Computed values

When Ca2FePd2Sb4 (calcium iron palladium antimonide) (I4/mmm) is calculated with DFT (PBE), the mean atomic volume is 23.3 Å^3/atom.
We ran MS2 on the Zn-Sn-Bi compound ZnSnBi2 (R3m) ([11-20], [0001] shear strain component = +4.5%) and found that its DOS near E_F (about ±0.2 eV) is 0.158 states/eV per atom and its Fermi-surface average of v_F is 5.947 10⁵ m/s.
When La4Se3S2O2 (Amm2) (at 0.5 GPa) is calculated with PW91, the mean atomic volume is 25.5 Å^3/atom.
We ran r2SCAN meta-GGA on IrPtSi2 (iridium platinum silicide) (Pmn21) (+1% axial strain in the [100] direction) and found that its a is 3.581 angstrom, its lattice parameter b is 5.438 angstrom, its cell parameter along the c axis is 6.024 angstrom, its ρ_calc is 12.56 g/cm³, its mean nearest-neighbour distance is 2.400 angstrom and its d_min(Pt–first shell) is 2.399 angstrom.
When Ni2Sc3GeSi2 (Cmcm) is calculated with DFT (PBE), the formation enthalpy is -0.88 eV atom⁻¹.
We ran PET-MAD-S 1.6+D3(BJ) (machine-learned potential) on ZnBaF2Cl2 (R-3m) and found that its C11 is -45.21 GPa, its C12 is 102.5 GPa, its C13 is 22.37 GPa, its C33 is 27.18 GPa and its C44 is -8.02 GPa.
We ran DFT (PBEsol) on a sheet of SnHfS2Se2 (remark: doubtful) and found that its workfunction is 5.84 eV.
When Hf2NbO6 (hafnium niobium oxide) (P-3m1) is calculated with PW91 (remark: doubtful: it includes the strain energy of another functional's geometry), the formation enthalpy is -3.13 eV atom⁻¹.
When HfZrN2 (P-6m2) is calculated with rSCAN, the DOS near E_F (about ±0.2 eV) is 0.254 states/eV per atom.
When ordered In0.5Ga0.5N (P3m1) (-3% axial strain in the [11-20] direction) is calculated with DFT (PBEsol), the mean atomic volume is 13.2 Å^3/atom.
When Ti2MoVSi4 (Pmm2) (+3% biaxial strain in the (010) plane) is calculated with PET-OMAD-S (machine-learned potential), the mean atomic volume is 14.5 Å^3/atom.
As measured, unstrained Ba2YNbO6 (Fm-3m) has a band gap of 3.8 eV (powder, diffuse reflectance). When cubic double perovskite barium yttrium niobate (+1.5% axial strain in the [111] direction) is calculated with HSE06@PBE, the computed bandgap is 4.77 eV.
When ordered SnZr0.5Ti0.5O3 (P4/mmm) (lattice fixed to that of Pb2ZrTiO6) is calculated with SCAN, the computed bandgap is 1.53 eV.
We ran DFT (PBEsol) on the Co-Ni-Cu compound Co2NiCu2 (P3m1) (-0.75% axial strain in the [0001] direction) and found that its average strain perpendicular to the loading direction is 0.175 %.
We ran PET-OMAD-S (machine-learned potential) on ordered Ni3Ge0.5Si0.5 (P4/mmm) (biaxially strained by -3% in the (001) plane) and found that its energy difference ΔE with respect to the unstrained lattice is 21.92 meV/atom and its mean in-plane stress σ_∥ (positive = tensile) is -11.70 GPa.
When ordered Mg0.75Hg0.25F2 (C2/m) is calculated with SevenNet-l3i5 (machine-learned potential), the mean atomic volume is 12.7 Å^3/atom.
We ran r2SCAN+D3(BJ) on ordered Mg0.5Zn0.5SnO2 (P4mm) and found that its formation enthalpy is -1.70 eV atom⁻¹.
When tungsten(IV) oxide (P63/mmc) is calculated with r2SCAN+rVV10, the m_h* (harmonic average over directions) is 0.447 m_0.
We ran rev-vdW-DF2 on SnWO5 (tin tungsten oxide) (Pmma) and found that its a is 3.873 angstrom, its lattice parameter b is 3.722 angstrom, its cell parameter along the c axis is 14.42 angstrom, its ρ_calc is 6.114 g/cm³, its mean nearest-neighbour distance is 1.903 angstrom and its d_min(O–first shell) is 1.713 angstrom.
When ZrVC2 (zirconium vanadium carbide) (P4/mmm) is calculated with DFT (PBEsol), the mean atomic volume is 10.8 Å^3/atom.
When cubic perovskite lead metastannate (Pm-3m) is calculated with DFT (PBE), the lowest zone-centre optic mode frequency (negative when imaginary) is -111.0 cm^-1.
We ran r2SCAN meta-GGA on a sheet of PtZrS2Se2 (ε_biax = +1.5% in plane) and found that its electron band mass is 0.39 m_0.
When TaNb2P3 (tantalum niobium phosphide) (I4/mmm) is calculated with DFT (PBE), the DOS near E_F (about ±0.2 eV) is 0.765 states/eV per atom.
We ran DFT-LDA on L10 GaMn (P4/mmm) and found that its DOS near E_F (about ±0.2 eV) is 0.501 states/eV per atom, its Fermi-surface average of v_F is 4.860 10⁵ m/s, its degree of spin polarisation around E_F is -29.93 % and its largest local magnetic moment (spin contribution) is 2.230 Bohr magnetons.